Calculated properties

formula; space group; case; theory; remark; result; experiment
Al2SeS; -; 2D form, isotropic in-plane strain of +3%; revPBE; doubtful; ionization potential (IP) 5.82 eV; -
Heusler Co2MnGa; Fm-3m; -; DFT-PBEsol; -; compression modulus 220 GPa; -
B2 ScRu; Pm-3m; +1% biaxial strain in the (111) plane; DFT-PBEsol; -; "density of states within about 0.2 eV of the Fermi energy 0.915 states/eV per atom; ⟨vF⟩ 5.210 10⁵ m/s; strain energy 2.015 meV per atom; average in-plane stress (tensile positive) 2.132 GPa"; -
hcp Ag; P63/mmc; +0.75% biaxial strain in the (0001) plane; EAM (force field); -; "strain energy 1.133 meV per atom; average in-plane stress (tensile positive) 1.385 GPa"; -
LiVO2; No. 166; -3% [0001] uniaxial strain, lateral dimensions fixed; PET-OMAD-S (machine-learned potential); -; lowest zone-center optical phonon frequency (negative if imaginary) 320.2 cm^-1; -
GeSiN2O; No. 8; -; PBE0; -; calculated band-gap energy 6.09 eV; -
Na5CoSO2; No. 123; -1% (001) biaxial strain; MACE-MPA-0 (machine-learned potential); -; average volume per atom 19.3 Å³/atom; unstrained Na5CoSO2 (P4/mmm): volume = 18.92 Å³/atom (diffraction)
WMoS2Te2; No. 187; -; PBE+D3(BJ); doubtful; "G_VRH 38.30 GPa; modulus of elasticity (Hill average) 94.14 GPa; elastic stiffness coefficient c11 161.3 GPa; elastic stiffness coefficient c12 68.57 GPa; elastic stiffness coefficient c13 13.88 GPa; elastic stiffness coefficient c33 71.63 GPa"; -
SnS2; -; sheet, +1.5% biaxial strain in its plane; PET-OMat-S+D3(BJ) (machine-learned potential); -; "strain energy 4.714 meV per atom; mean in-plane stress (σxx + σyy)/2 (negative in compression) 1.260 N/m"; -
fluorite-type PtSn2; Fm-3m; -2.4% biaxial strain in the (001) plane; DFT-PBE; -; lowest zone-center optical phonon frequency (negative if imaginary) 125.4 cm^-1; -
Cd4SeTe3; No. 156; -2% (0001) biaxial strain; bond-order (force field); -; lowest zone-center optical phonon frequency (negative if imaginary) 33.11 cm^-1; -
lithium manganese dioxide (LiMnO2); No. 13; at 6 GPa; DFT-PBE; -; "orientationally averaged effective hole mass (harmonic average) 0.798 m_0; highest spin magnetic moment among all atomic sites 3.403 Bohr magnetons"; LiMnO2 (Pmmn): ordered moment = 3.69 μB (for Mn, at 11 K, by neutron diffraction, on a powder)